First-principles data

CuHg2AlTe4 (space group I-4), temperature: 300 by HSE06 hybrid DFT -> phonon thermal conductivity in the direction of highest conductivity at 300 K from HSE06 Boltzmann transport calculations 1.63 W/m·K, Tr(κL)/3 of the isotope-pure crystal at 300 K from the phonon Boltzmann equation with HSE06 1.55 W/m·K, relative weight of the four-phonon channel in the scattering of phonons that carry heat, from HSE06-based Boltzmann transport at 300 K 24.0 %, phonon mean free path at 50% cumulative lattice thermal conductivity at 300 K (BTE, HSE06) 132.9 nm, a-axis lattice thermal conductivity at 300 K (BTE, HSE06) 1.51 W/m·K, κL along b at 300 K (BTE, HSE06) 1.51 W/m·K
LiS2Sb (space group No. 148) by r2SCAN with independent particles and HSE06's gap -> polarization anisotropy of the absorption onset 0.28 eV, ion-clamped dielectric constant within the independent-particle approximation (IPA) 8.73, photovoltaic efficiency limit for an absorber thickness of 500 nm 13.5 %, α at λ = 589 nm 1.13 per μm
Sr2Zn7Al (space group P-4m2) by r2SCAN meta-GGA -> principal plasma energy ratio ħω_p,mid/ħω_p,max 1, solar absorptance of a flat surface 30 %, light transmittance τv of a layer of thickness 200 nm under daylight illumination 0.00 %, −ε1/ε2 at 555 nm 0.99, reflectance at 555 nm 71 %, polarization contrast in reflectance at 555 nm 1 points
Ca3Cu4Zn4 (space group No. 71), spin-orbit: if heavy by anisotropic Eliashberg theory in r2SCAN -> superconducting transition temperature from anisotropic Eliashberg theory in r2SCAN, including any correction for spin-orbit coupling 0.0 K
orthorhombic distrontium silicide by HSE06 hybrid DFT -> formation enthalpy -0.40 eV atom⁻¹; vs experiment: formation enthalpy -119.1 kJ/mol, or -0.4115 eV/atom (powder, 298 K, Knudsen effusion mass spectrometry and weight loss)
calcium nitride hydride (space group No. 227) by r2SCAN meta-GGA -> crystallographic density Dx 2.48 g cm⁻³, energy relative to the most stable decomposition products -44 meV per atom, cohesive energy Ec 3.77 eV atom⁻¹
Li3TaO4 (space group P2/c) by r2SCANh -> formation enthalpy -2.72 eV atom⁻¹
scandium oxysulfide (space group No. 194), wavelength: 589 by HSE06 with independent particles -> linear absorption coefficient at a wavelength of 589 nm from HSE06 hybrid-functional bands 0 per μm, ion-clamped IPA dielectric constant computed on HSE06 bands 5.14, Abbe number from the HSE06 band structure 22.7
ordered Ga0.5Al0.5N (space group No. 33), temperature: 300 by Boltzmann equation in r2SCAN -> lattice thermal conductivity (κxx + κyy + κzz)/3 at 300 K (r2SCAN, BTE) 109.08 W/m·K, lowest directional κL at 300 K (r2SCAN, phonon BTE) 107.87 W/m·K, ratio of maximum to minimum directional lattice thermal conductivity at 300 K from the Boltzmann transport equation with the r2SCAN functional 1.03, ⟨Γ/ω⟩ (phonon BTE, r2SCAN, 300 K) 0.32 %, ratio of coherence conductivity κc to total lattice thermal conductivity κL at 300 K (BTE with the r2SCAN functional) 0.14 %
Co2Si-type distrontium germanide by TASK -> theoretical energy difference ΔEg between the smallest direct and fundamental band gaps in TASK 0.00 eV
ditungsten boride (space group No. 87) by GGA-PBEsol -> mean atomic volume 12.1 Å^3/atom; vs experiment: W2B (I4/mcm): volume 12.26 Å³/atom (diffraction)
(100) protactinium nitride surface (space group No. 225) by r2SCAN+rVV10 -> WF 2.70 eV